Computed values

- trigonal TlCdCsCl6 [#149]: DD-r2SCANH calculated max. energy gap near EF 5.632 eV, calculated electronic gap between occupied and empty levels 5.632 eV
- cubic Zn3PbS4 [#215], Bi(Pb), on 1 of 4 sublattice sites: HSE calculated max. energy gap near EF 1.491 eV, calculated electronic gap between occupied and empty levels 0.000 eV
- rhombohedral Ga6InAs7 [#146], Sb(As) (site 2 of 3), on 1 of 14 sublattice sites: B1WC calculated max. energy gap near EF 0.975 eV, calculated electronic gap between occupied and empty levels 0.975 eV
- ZnTe, Si(Zn), on 1 of 16 sublattice sites: r2SCAN+rVV10 calculated max. energy gap near EF 0.892 eV, calculated electronic gap between occupied and empty levels 0.892 eV; vs expt.: undoped ZnTe (F-43m): band gap = 2.2 eV (approximate)
- rhombohedral Al3Ga4As6Sb [#160], Zn(Ga) (site 1 of 4), on 1 of 12 sublattice sites: r²SCAN (remark: doubtful) calculated max. energy gap near EF 0.762 eV
- orthorhombic ZnCd4S4Te [#44], neutral V(S) (site 3 of 4), cell size N_atoms = 30: HSE calculated max. energy gap near EF 1.626 eV, calculated electronic gap between occupied and empty levels 1.626 eV
- monoclinic KGeH3 [#6], Sn(Ge), on 1 of 6 sublattice sites: WC calculated max. energy gap near EF 2.494 eV, calculated electronic gap between occupied and empty levels 2.494 eV
- cinnabar CdTe [P3121], Bi substituting for Te, 1 in 12: HSE calculated max. energy gap near EF 0.660 eV, calculated electronic gap between occupied and empty levels 0.000 eV; vs expt.: undoped CdTe (phase not stated): band gap = 1.5 eV (bulk crystal)
- SnS2 [I41/amd], Ca substituting for Sn, 1 in 8: HSE calculated max. energy gap near EF 1.600 eV, calculated electronic gap between occupied and empty levels 0.000 eV; vs expt.: undoped SnS2 (2H): band gap = 2.18 eV
- alpha′-Ga2S3 [#9], I(S) (site 2 of 3), on 1 of 18 sublattice sites: vdW-DF2 calculated max. energy gap near EF 1.248 eV, calculated electronic gap between occupied and empty levels 0.000 eV; vs expt.: undoped Ga2S3 (Cc): band gap = 3.4 eV
- Sb2Se2Te [R-3m]: DD-r2SCANH calculated max. energy gap near EF 0.608 eV, calculated electronic gap between occupied and empty levels 0.608 eV
- AlInS3, ultrathin sheet: HISS calculated max. energy gap near EF 3.730 eV, calculated electronic gap between occupied and empty levels 3.730 eV
- CdHg3Se3Te [R3m], Bi substituting for Hg, 1 in 12: HSE calculated max. energy gap near EF 0.665 eV, calculated electronic gap between occupied and empty levels 0.000 eV
- LiZrRhPb [F-43m], Sb substituting for Pb, 1 in 8: AM05 calculated max. energy gap near EF 1.212 eV, calculated electronic gap between occupied and empty levels 0.000 eV
- ZrMo2O8 [C2/m], Ta substituting for Mo, 1 in 8: DD-RSH-CAM (remark: doubtful: the cells may differ in a second way, such as a distortion that only some of them made, so their differences needn't come from the stated change) calculated max. energy gap near EF 4.598 eV, calculated electronic gap between occupied and empty levels 4.598 eV
- orthorhombic MnKF3 [#62], O(F) (3-fold site), dopant: O, 4.17%: HSE (remark: not the ground state; doubtful: this method may have relaxed the cell to another structure than the given one) calculated max. energy gap near EF 2.317 eV, calculated electronic gap between occupied and empty levels 2.317 eV
- tetragonal Al2CO [#122]: HSE calculated max. energy gap near EF 2.849 eV, calculated electronic gap between occupied and empty levels 2.849 eV
- trigonal Al2GaPAs2 [#156]: HSE calculated max. energy gap near EF 1.954 eV, calculated electronic gap between occupied and empty levels 1.954 eV
- monoclinic Ga8PAs7 [#8], Si(Ga) (site 2 of 8), on 1 of 16 sublattice sites: WC calculated max. energy gap near EF 0.438 eV, calculated electronic gap between occupied and empty levels 0.000 eV
- BaSb2B2O7 [R32], As substituting for Sb, 1 in 8: DD-r2SCANH calculated max. energy gap near EF 4.723 eV, calculated electronic gap between occupied and empty levels 4.723 eV
- rhombohedral WSn3Cd3O12 [#146], neutral V(O) (site 1 of 4), cell size N_atoms = 38: r2SCAN+D3(BJ) calculated max. energy gap near EF 1.804 eV, calculated electronic gap between occupied and empty levels 1.804 eV
- β-InSe [#194], Cd(Se), on 1 of 16 sublattice sites: r2SCANh (remark: doubtful) calculated max. energy gap near EF 0.545 eV; vs expt.: undoped InSe (P63/mmc): band gap = 1.27 eV (300 K, optical absorption)
- triclinic GaIn3Se4 [#1], neutral In(Ga) (site 1 of 2), cell size N_atoms = 32: HLE17 calculated max. energy gap near EF 0.970 eV, calculated electronic gap between occupied and empty levels 0.970 eV
- triclinic Ta2In2CO7 [#2], two solute atoms near each other: LC-ωPBE calculated max. energy gap near EF 8.126 eV, calculated electronic gap between occupied and empty levels 8.126 eV